DFT results

| Compound | Space group | System | experiment | Method | Remark | Result |
|---|---|---|---|---|---|---|
| Sc5In2N7 | Immm | -2.4% uniaxial strain along [100] | - | PET-OMAD-S (machine-learned potential) | - | energy relative to the unstrained cell 7.674 meV/atom; uniaxial stress, positive in tension -9.110 GPa |
| ordered W0.25Mo0.75S2 | No. 8 | under uniaxial strain of +2% in the [010] direction | - | vdW-DF-cx | - | volume 18 Å³ per atom |
| Sr2TiTaO6 | No. 123 | under uniaxial strain of +3% in the [100] direction | - | MACE-MPA-0 (machine-learned potential) | - | energy relative to the unstrained cell 9.315 meV/atom; uniaxial stress, positive in tension 7.392 GPa |
| beta-ZrNCl | - | -1.5% biaxial strain parallel to (0001) | - | rev-vdW-DF2 | - | mean electron effective mass 0.82 electron masses |
| cubic Laves phase ZrMo2 | - | - | density = 8605 kg/m³ (C15 Laves, polycrystal, X-ray density), a = 7.6 Å (C15) | DFT-PBEsol | - | density 8.790 g/cm³; mean distance to the nearest neighbour 2.817 Å; lattice constant a 7.535 Å; mean distance from the Mo site to its 6 nearest neighbours 2.664 Å |
| Pb3Ge8C | No. 6 | - | - | PBE+D3 | - | formation energy 0.4 eV per atom |
| La2IrCuSb4 | P-4m2 | - | - | DFT-PBE | doubtful: it includes the strain energy of another functional's geometry | formation energy -0.7 eV per atom |
| WMo | Amm2 | - | - | DFT-PBEsol | - | longest distance from W to its first shell of neighbours 2.726 Å |
| vacancy-ordered double perovskite Rb2SnCl6 | - | - | optical gap = 4.42 eV (powder, diffuse reflectance) | r2SCAN0 | - | computed band gap 4.9 eV |
| SnGe6Pb | No. 6 | - | - | DFT-PBEsol | doubtful | density of states within about 0.2 eV of the Fermi level 0.107 states/eV per atom |
| B20 NiSi | No. 198 | +1.6% biaxial strain parallel to (001) | - | DFT-PBE | - | density of states within about 0.2 eV of the Fermi level 0.330 states/eV per atom; energy relative to the unstrained cell 2.750 meV/atom; mean in-plane stress, positive in tension 1.836 GPa |
| rock-salt CrN | - | - | volume = 8.92 Å³/atom (diffraction) | DFT-r2SCAN | not the ground state; doubtful | volume 9 Å³ per atom |
| LaY3O6 | Cm | -0.8% uniaxial strain along [001] | - | DFT-PBEsol | - | longest distance from La to its first shell of neighbours 2.677 Å; mean transverse strain 0.345 % |
| ZrGeSiO6 | No. 3 | - | - | DFT-r2SCAN | - | mean electron effective mass 0.69 electron masses |
| hcp Mg | No. 194 | - | volume = 23.24 Å³/atom (diffraction) | EAM (force field) | - | volume 23 Å³ per atom |
| ordered Sn0.2Si0.8C | No. 160 | +1.5% (10-10) biaxial strain, out-of-plane dimension fixed | - | DFT-PBEsol | - | mean distance to the nearest neighbour 1.923 Å; shortest distance from C to its first shell of neighbours 1.872 Å; longest distance from C to its first shell of neighbours 2.069 Å |